With r²SCAN, we obtain for BeBP2 (I-42d) an average volume per atom of 13 Å³ per atom. With HSE06, we obtain for BaCsF3 (R3c, No. 161) a theoretical smallest direct band-gap energy E_g,dir of 7.60 eV, a D_calc of 4.30 g/cm³ and an E_hull (compound itself excluded from the hull) of 40 meV per atom. Calculations on Ca2I6Y (P2/m, No. 10) with r2SCAN+rVV10 yield a mass of iodine liberated in step 1 relative to initial sample mass of 27.3 %. With r²SCAN, we obtain for Co2O6RuTl (P312, No. 149) a maximum on-site magnetic moment of 1.50 μ_B, a magnetization of 0.00 T and an E(lowest non-FM order) − E(FM) of -4 meV per magnetic atom. With r2SCAN+U+V (U and V by linear response), we obtain for KOs2O5(OH) (C2) (element: Os) a maximum local magnetic moment (r2SCAN+U+V) of 1.23 μ_B. Calculations on barium fluorogermanate (R-3m, No. 166) with r2SCAN+rVV10 yield a theoretical band-gap energy of 7.1 eV. Calculations on Cl4IRb (I4/mcm, No. 140) with PBE yield an average volume per atom of 37 Å³ per atom. Calculations on LiScS2 (R-3m) with DD-r2SCANH yield an E_g^dir − E_g (DD-r2SCANH) of 1.10 eV. With r2SCAN+U, we obtain for NaNi3O6 (C2/m, No. 12) a D_calc of 4.21 g/cm³. Calculations on B6MoV2 (R-3m, No. 166) with PBE yield a D_calc of 5.85 g/cm³, an E_hull (compound itself excluded from the hull) of 1 meV per atom, a crystal binding energy relative to isolated atoms of 6.71 eV per atom and a N(E_F) of 0.39 per eV per atom. With r²SCAN, we obtain for Ge8Ru8Sr3 (C222, No. 21) (no spin) a D_calc of 6.75 g/cm³, a crystal binding energy relative to isolated atoms of 4.92 eV per atom and a N(E_F) of 0.28 per eV per atom. With PBE, we obtain for AsBaPtSn2 (I4mm, No. 107) an average volume per atom of 26 Å³ per atom. With r²SCAN, we obtain for β-V2O5 (P21/m) an average volume per atom of 12 Å³ per atom. Experimentally, V2O5 (Pmmn) has a volume of 12.91 Å³/atom (diffraction). Calculations on BiCdO6Sb (P312, No. 149) with r2SCAN+rVV10 yield a formation energy from the elements of -1.3 eV per atom. With r²SCAN, we obtain for Cu4LiTi (F-43m, No. 216) a shear modulus G of 53 GPa and a modulus of elasticity of 140 GPa. With r²SCAN, we obtain for Ge3ZnZr5 (P6_3/mcm, No. 193) a D_calc of 7.24 g/cm³, an E_hull (compound itself excluded from the hull) of 44 meV per atom, a crystal binding energy relative to isolated atoms of 5.38 eV per atom and a N(E_F) of 0.64 per eV per atom.